Computed values

orthorhombic GdSi in Pnma by PBE0 (remark: in its own antiferromagnetic order) -> net magnetization 0.00 μ_B/atom; vs expt.: saturation moment per atom 3.65 μB (single crystal, in a saturating field, 4.2 K, pulsed-field magnetization up to 40 T)
Co2TiSi in Fm-3m by HSE06 -> net magnetization 0.50 μ_B/atom; vs expt.: saturation moment per atom 0.49 μB (L2_1)
rhombohedral Bi2MnTe4 in R-3m by PBE (remark: in its own antiferromagnetic order) -> net magnetization 0.00 μ_B/atom
full-Heusler Co2TiGa by MS2 (remark: in its own antiferromagnetic order) -> net magnetization 0.00 μ_B/atom; vs expt.: saturation moment per atom 0.205 μB (L2_1)
hexagonal NbMn2 in P6_3/mmc by BLYP (remark: in its own antiferromagnetic order) -> net magnetization 0.00 μ_B/atom
orthorhombic LaFeO3 in Pnma by r2SCAN (remark: in its own antiferromagnetic order) -> net magnetization 0.00 μ_B/atom; vs expt.: saturation moment per atom 0.0088 μB (orthorhombic perovskite, single crystal, in a saturating field, weak ferromagnetic moment of canted antiferromagnet)
isoferroplatinum (FePt3) by r2SCAN+D3 (remark: in its own antiferromagnetic order) -> net magnetization 0.00 μ_B/atom; vs expt.: FePt3 (disordered, Fm-3m): saturation moment per atom 1 μB (disordered by plastic deformation, 24.9 at.% Fe)
naquite (FeSi) by HSE06+D3 (remark: in its own antiferromagnetic order) -> net magnetization 0.00 μ_B/atom; vs expt.: FeSi (phase not stated): saturation moment per atom 0.1 μB (5 K, disordered alloy, per Fe atom, magnetisation measurements)
Th3P4-type La3Se4 by BLYP -> net magnetization 0.00 μ_B/atom
dwornikite (NiSO4·H2O) by vdW-DF3-opt2 (remark: in its own antiferromagnetic order) -> net magnetization 0.00 μ_B/atom
orthorhombic Cs2CuCl4 in Pnma by r2SCANh -> net magnetization 0.14 μ_B/atom; vs expt.: Cs2CuCl4 (I4/mmm): saturation moment per atom 0.1457 μB (along c, 2 K, magnetometry)
D03 Mn3Si by rVV10 (remark: in its own antiferromagnetic order) -> net magnetization 0.00 μ_B/atom
NaCeP2Se6 in P21/c by MS2 -> net magnetization 0.10 μ_B/atom
LaRu4P12 in Im-3 by LAK -> net magnetization 0.00 μ_B/atom
orthorhombic KV4O10 in Cmcm by HSE06 -> net magnetization 0.01 μ_B/atom
C15 LaRh2 by rev-vdW-DF2 -> net magnetization 0.00 μ_B/atom
A15 V3Sn by LAK (remark: in its own antiferromagnetic order) -> net magnetization 0.00 μ_B/atom
orthorhombic CeTe3 in Cmcm by r2SCAN+rVV10 (remark: in its own antiferromagnetic order) -> net magnetization 0.00 μ_B/atom
orthorhombic Mn2O3 in Pbca by HSEsol (remark: in its own antiferromagnetic order) -> net magnetization 0.00 μ_B/atom
fluorite TbO2 in Fm-3m, 4f electrons in the valence by PBE+U (remark: in its own antiferromagnetic order) -> net magnetization 0.00 μ_B/atom
hexagonal Nd3Ni13B2 in P6/mmm by r2SCAN (remark: in its own antiferromagnetic order; 4f moments left out) -> net magnetization 0.00 μ_B/atom; vs expt.: Nd3Ni13B2 (phase not stated): saturation moment per atom 0.381 μB (4.2 K, at 9 T)
spinel MnV2O4 by r2SCAN+U -> net magnetization 0.14 μ_B/atom; vs expt.: saturation moment per atom 0.3 μB (spinel)
perovskite KCuF3 in I4/mcm by optB86b-vdW (remark: in its own antiferromagnetic order) -> net magnetization 0.00 μ_B/atom
tetragonal V5Ge3 in I4/mcm by optB88-vdW -> net magnetization 0.00 μ_B/atom
orthorhombic BaMnF4 in Cmc2_1 by PBE0 (remark: in its own antiferromagnetic order) -> net magnetization 0.00 μ_B/atom
C15 ZrFe2 in Fd-3m by vdW-DF-cx -> net magnetization 1.00 μ_B/atom; vs expt.: net moment 1.05 μB/atom (at 4.2 K)
TaCl3 in C2/m by r2SCANh -> net magnetization 0.00 μ_B/atom
trigonal Mn4Nb2O9 in P-3c1 by revPBE+D3 (remark: D3 may have made this false; in its own antiferromagnetic order) -> net magnetization 0.00 μ_B/atom
D022 VNi3 by PBEsol -> net magnetization 0.00 μ_B/atom
VMoO5 in P4/n by vdW-DF2 (remark: in its own antiferromagnetic order) -> net magnetization 0.00 μ_B/atom
hübnerite (MnWO4) by optB88-vdW (remark: in its own antiferromagnetic order) -> net magnetization 0.00 μ_B/atom
cubic EuB6 in Pm-3m by LDA (remark: in its own antiferromagnetic order) -> net magnetization 0.00 μ_B/atom; vs expt.: saturation moment per atom 1 μB (cubic hexaboride)